{"formula": "Cd₄SSeTe₂", "sg": "P3m1, No. 156", "case": "(0001) in-plane biaxial strain of -0.75%", "xc": "HSE06@PBE", "calculated minimum vertical band gap [eV]": 0.777}
{"formula": "Ga₃Te₂S", "sg": "P3̄m1, No. 164", "xc": "r²SCAN", "remark": "doubtful", "density of electronic states g(E) within roughly 0.2 eV on either side of the Fermi level [states/eV per atom]": 0.404}
{"formula": "Ni₂Si₃", "sg": "P3̄m1, No. 164", "case": "in the unit cell of Ni₂Ga₃", "xc": "GGA-PBEsol", "density of electronic states g(E) within roughly 0.2 eV on either side of the Fermi level [states/eV per atom]": 0.520}
{"formula": "RbKHgO2", "sg": "I4mm", "case": "+1.2% uniaxial strain along [001]", "xc": "GGA-PBE", "average volume per atom [A^3/atom]": 24.4}
{"formula": "rock-salt ytterbium monoselenide", "sg": "Fm3̄m, No. 225", "experiment": "band gap = 1.35 eV (lower end of a quoted experimental range)", "xc": "TPSS", "remark": "4f levels left out", "calculated band gap [eV]": 1.97}
{"formula": "W₄SSe₇", "sg": "P3m1, No. 156", "case": "uniaxial [11̄00] strain of +1.2%", "xc": "GGA-PBE", "calculated band gap [eV]": 0.72}
{"formula": "CrVSe₄", "sg": "Imma, No. 74", "case": "external pressure of 2 GPa", "xc": "CHGNet 0.3.0 (machine-learned potential)", "average volume per atom [A^3/atom]": 19.8}
{"formula": "Pb₂CdSe₃", "sg": "P3̄m1, No. 164", "xc": "PW91", "average volume per atom [A^3/atom]": 27.5}
{"formula": "KCuH₃", "sg": "I4/mcm, No. 140", "xc": "GGA-PBE", "average volume per atom [A^3/atom]": 12.2}
{"formula": "InGa₂AlO₆", "sg": "Cm, No. 8", "xc": "revPBE+D3(BJ)", "CBM effective mass [m_0]": 0.25}
{"formula": "MgCd₂Zn₂S₅", "sg": "R3m, No. 160", "case": "external pressure of 2 GPa", "xc": "rVV10+U", "harmonic mean of the directional hole effective masses [m_0]": 0.467}
{"formula": "zinc-blende tin carbide", "xc": "WC", "calculated band gap [eV]": 0.75}